Calculated properties

| Crystal | Symmetry | System | Method | Remark | Result | lab value |
|---|---|---|---|---|---|---|
| α-MnTe | - | - | LDA | - | mean Fermi speed 2.986 10⁵ m/s; maximum site-projected spin moment 3.755 μB | ordered moment = 4.8 μB (hexagonal NiAs type, for Mn, neutron diffraction) |
| L12 AuPd3 | - | -1% biaxial strain in the (110) plane | RPBE | doubtful | mean Fermi speed 2.522 10⁵ m/s | - |
| L11 CuNi | - | -0.8% uniaxial strain along [1-100] | WC | - | mean Fermi speed 3.652 10⁵ m/s | - |
| FeMnW2 | No. 123 | - | WC | doubtful | mean Fermi speed 2.442 10⁵ m/s | - |
| rocksalt AgF | - | - | LDA | - | mean Fermi speed 2.234 10⁵ m/s; C11 109.8 GPa; C12 90.11 GPa; C44 -10.53 GPa | - |
| GePb3 | No. 115 | - | SCAN | doubtful | mean Fermi speed 5.884 10⁵ m/s | - |
| Cu2Ru | No. 225 | - | PBE | doubtful | mean Fermi speed 2.630 10⁵ m/s | - |
| alpha-NiS | P63/mmc | +2.4% biaxial strain in the (11-20) plane | PBEsol | doubtful | mean Fermi speed 3.342 10⁵ m/s | - |
| CuNi2Zn | No. 225 | - | r2SCAN | - | mean Fermi speed 6.453 10⁵ m/s | - |
| AgCuIn2 | P4mm | - | LDA | doubtful | mean Fermi speed 9.809 10⁵ m/s | - |
| Ag2CuSn | No. 156 | - | WC | doubtful | mean Fermi speed 9.673 10⁵ m/s | - |
| InNaSe | No. 123 | - | PBE | - | mean Fermi speed 6.474 10⁵ m/s | - |